α-AlO4P
functional: DFT (PBE)
remark: doubtful: it includes the strain energy of another functional's geometry
formation energy: -2.55 eV atom⁻¹
measured: formation enthalpy -1734 kJ/mol (hexagonal, 298.15 K)

COY2 in R-3m
functional: DFT (PBEsol)
length of lattice vector a: 3.489 Å
unit-cell edge length c: 16.95 Å
calculated density: 5.739 g/cc
average nearest-neighbor distance ⟨d_NN⟩: 2.450 Å
separation of the closest pair of atoms: 2.439 Å

AlGaSb2 in R3m, Ti-on-Al substitution (TiAl), 1 of 7 replaced
functional: DFT (PBEsol)
length of lattice vector a: 4.346 Å
unit-cell edge length c: 21.30 Å
average bond length at the dopant site (4 nearest neighbors): 2.687 Å
change in cell volume per atom: 0.598 %

(110) Au3CuIn2 surface in P4mm, 7.5 Å thick film
functional: WC
electron work function: 4.49 eV

AgCd5In2 in I4/mmm
functional: r2SCAN meta-GGA
theoretical band-gap energy: 0.00 eV

(11-20) CHfOSr surface in R3m, 5.2 Å thick film
functional: DFT (PBE)
ionisation energy: 2.87 eV

(110) HfS4Sn surface in Imma, 5.1 Å thick film
functional: r2SCAN meta-GGA
average nearest-neighbor distance ⟨d_NN⟩: 2.390 Å
z_max − z_min of the slab's atomic positions: 3.544 Å
separation of the closest pair of atoms: 2.359 Å

Ga2InO6Sc in R3
functional: DFT (PBEsol)
incompressibility: 195 GPa

InN, C-on-N substitution (CN), 1 of 18 replaced
functional: DFT (PBEsol)
length of lattice vector a: 3.531 Å
unit-cell edge length c: 5.728 Å
average bond length at the dopant site (4 nearest neighbors): 2.160 Å
change in cell volume per atom: 0.448 %

(0001) corundum-type O3Ti2 surface, 7.0 Å thick film
functional: revPBE
remark: doubtful: it includes the strain energy of another functional's geometry
E_surf: 1.49 J m⁻²

L10 FePd in P4/mmm, neutral Fe vacancy (VFe), +1.2% biaxial strain in the (001) plane, 32-atom supercell
functional: DFT (PBE)
average DOS within approximately ±0.4 eV of the Fermi level: 0.865 states/eV per atom
electron spin polarization in an energy window around E_F: -64.22 %
total spin magnetic moment of the cell: 50.58 Bohr magnetons
maximum atom-resolved spin moment: 3.075 Bohr magnetons

(0001) Ba3GaN3 surface in P6_3/m, 11.4 Å thick film
functional: PBE0@PBE
EA: 1.67 eV

Re2TaTi in Fm-3m, neutral antisite Ti on the Ta sublattice (TiTa), 32-atom simulation cell
functional: DFT-LDA
average DOS within approximately ±0.4 eV of the Fermi level: 0.572 states/eV per atom

In6AlGaTe7S in Cm
functional: DFT (PBE)
remark: doubtful
calculated density: 5.640 g/cc
average nearest-neighbor distance ⟨d_NN⟩: 2.854 Å
length of lattice vector a: 12.09 Å
lattice constant b: 12.03 Å

CuPt-ordered Ga2AsSb in R3m, Sn substituting for Sb, 14.3% Sn
functional: DFT (PBEsol)
average DOS within approximately ±0.4 eV of the Fermi level: 0.143 states/eV per atom

(010) Si4TiV surface in Amm2, 3.5 Å thick film
functional: PET-OMAD-S (machine-learned potential)
E_surf: 2.16 J m⁻²

(010) Al2Ti surface in Cmmm, 6.1 Å thick film
functional: DFT (PBE)
electron work function: 4.25 eV

Sb, slab cut parallel to the (0001) plane, ≈15-Å-thick layer
functional: DFT (PBE)
remark: doubtful
average DOS within approximately ±0.2 eV of the Fermi level: 0.121 states/eV per atom

In2AlAs2Sb in Imm2, neutral Al vacancy, 30-atom cell, from the pure elements
functional: PET-OMat-S (machine-learned potential)
defect formation energy: 2.49 eV

(010) As2Ga2In3P3 surface in Imm2, 6.1 Å thick film
functional: PET-MAD-S 1.6 (machine-learned potential)
E_surf: 0.74 J m⁻²

NaCl-type AgI
functional: r²SCAN+D3(BJ)
theoretical largest energy gap near the Fermi level: 1.103 eV
theoretical energy separation between the highest filled and lowest empty states: 1.103 eV
measured: AgI (P63mc): band gap 2.8 eV

Mo3S5Se, 2D sheet
functional: PW91
remark: doubtful
EA: 4.44 eV

Al5P3Sb2 in I-4m2, neutral P vacancy (VP) (site 1 of 2), 30-atom simulation cell, with respect to the elemental phases
functional: MACE-MPA-0 (machine-learned potential)
defect formation energy: 3.56 eV

Hf3S6SeSn3Te5 in P31m
functional: PBE+D3(BJ)
average DOS within approximately ±0.4 eV of the Fermi level: 0.210 states/eV per atom
energy of mixing ΔE_mix (reference states: SnHfS2Se2 and SnHfS2Te2, both in space group P3m1): 3.825 meV per atom